How well do first-principles methods describe C9H7FO2S (P-1)?

Volume. Calculations give 10.21 Å³/atom with r²SCAN+rVV10. In the lab it is 11.14 Å³/atom (293 K, diffraction).